Calculated properties

Task: estimate the DFT-PBEsol result for the (11-20) GeSi3 surface (space group R3m) (hydrogen-terminated film, 7.8 Å thick).
Answer: film thickness t between the outermost non-hydrogen atom centers 5.839 Å and shortest distance between non-H atoms 2.339 Å

Q: What does DFT-PBEsol give for the (110) CsCl-type ruthenium monosilicide surface (8.2 Å slab)?
A: The density of states within about 0.2 eV of the Fermi energy is 0.416 states/eV per atom.

When InAs (F-43m) is measured, the volume is 27.79 Å³/atom (diffraction).
Q: What does DFT-PBEsol give for zinc-blende InAs (space group F-43m)?
A: The average volume per atom is 28.3 A^3/atom.

Experimentally, ZnSnO3 (R-3) has an optical gap of 3.7 eV (at an unstated temperature, by optical absorption).
Task: estimate the DFT-HSE06 result for ZnSnO3 (space group C2/m).
Answer: calculated largest energy gap near the Fermi level 3.169 eV and calculated HOMO-LUMO gap 3.169 eV

Task: estimate the EAM (force field) result for FeTa (space group Pm-3m).
Answer: B0 176 GPa

Q: What does r²SCAN+rVV10 give for HfN3TiZr (space group Imm2)?
A: The average volume per atom is 11.1 A^3/atom.

Task: estimate the RPBE result for the (100) surface of TiAl2 (space group Cmmm) (3.9 Å film).
Answer: density of states within about 0.2 eV of the Fermi energy 0.787 states/eV per atom

Q: What does DFT-PBEsol give for the (10-10) C2NbTi surface (space group R-3m) (3.6 Å slab)?
A: The density of states within about 0.2 eV of the Fermi energy is 0.377 states/eV per atom.

Task: estimate the DFT-PBEsol result for the (010) HfO4V surface (space group Cmmm) (6.6 Å slab).
Answer: density of states within about 0.2 eV of the Fermi energy 0.302 states/eV per atom, spin polarisation near the Fermi level 100 % and largest atomic spin magnetic moment 1.054 Bohr magnetons

Task: estimate the r²SCAN+rVV10 result for a Sb substitutional on Te (Sb_Te) (site 4 of 5) in Mo2SSe2Te5W2 (space group Cm) (substitution level 1/10).
Answer: energy of substitution 1.28 eV

Task: estimate the DFT-PBEsol result for the (010) surface of tantala (Ta2O5) (space group Cmmm) (6.6 Å slab).
Answer: valence band maximum below the vacuum level 5.68 eV

Q: What does DFT-PBE give for Se4TeZn5 (space group I-4m2)?
A: The average volume per atom is 24.6 A^3/atom.

Q: What does DFT-PBEsol give for the (11-20) AlCScTe surface (space group R3m) (3.8 Å slab)?
A: The average nearest-neighbour interatomic distance is 2.203 Å, the distance between the top and bottom atomic planes of the slab is 2.818 Å and the minimum nearest-neighbour distance is 2.010 Å.

Q: What does DFT-PBE give for Si8Ti3W (space group C2)?
A: The density of states within about 0.4 eV of the Fermi energy is 0.403 states/eV per atom.

Q: What does DFT-PBE give for a Nb substitutional on Ta (Nb_Ta) in C3HfTa2 (space group C2/m) (substitution level 1/10)?
A: The density of states within about 0.4 eV of the Fermi energy is 0.280 states/eV per atom.

Task: estimate the DFT-PBEsol result for the (010) AsGa2N surface (space group Cm) (10.7 Å slab).
Answer: average nearest-neighbour interatomic distance 2.047 Å, distance between the top and bottom atomic planes of the slab 10.18 Å and minimum nearest-neighbour distance 1.853 Å